Computed values

Crystal, Space group, Case, Method, Remark, Result, measured
PtSeTe, P3m1, "Bi substituting for Te, 1 in 9", PBE, -, electronic DOS in a window of about ±0.4 eV centered on the Fermi energy 0.300 states/eV per atom, -
RuNi (101), #123, 6.4 Å film, PBE, -, specific surface energy 2.02 J m⁻², -
TaMoCN (112̄0), #156, 7.3 Å film, PET-OMat-S (machine-learned potential), -, specific surface energy 2.19 J m⁻², -
Hf₂WTiC₄ (010), #12, 7.9 Å film, PBEsol, -, work function Φ 3.82 eV, -
SnO, Pnma, "sheet, 1 layer", optB88-vdW, -, calculated energy gap 2.67 eV, "SnO (P4/nmm): optical gap = 4.2 eV (nanostructure, 1 layer, electron energy-loss onset)"
ThCr2Si2-type BaRu₂As₂ (101), -, 7.8 Å film, r2SCAN, -, work function Φ 4.18 eV, -
Na₂ThF₆ (101̄0), #189, 10.4 Å film, r2SCAN, -, specific surface energy 0.31 J m⁻², -
FeNiB₂ (100), #31, 7.7 Å film, PBE, doubtful, work function Φ 5.08 eV, -
ordered TiSi₀.₅Ge₀.₅ (010), #12, 9.1 Å film, LDA, doubtful: it includes the strain energy of another functional's geometry, specific surface energy 1.95 J m⁻², -
4H-carborundum, -, -, AM05, doubtful: it includes the strain energy of another functional's geometry, formation energy from the elements -0.26 eV atom⁻¹, formation enthalpy = -66.6 kJ/mol (4H)
VPtSSe₃, #6, "two-dimensional crystal, 2 layers", LDA, -, electronic DOS in a window of about ±0.2 eV centered on the Fermi energy 0.500 states/eV per atom; DOS spin polarization near EF 49.45 %; highest spin moment of any atom 0.848 μB, -
ZnSe, -, "(110) film, about 10 Å thick, with S for the outermost Se", PBE, -, calculated direct band gap 1.832 eV, -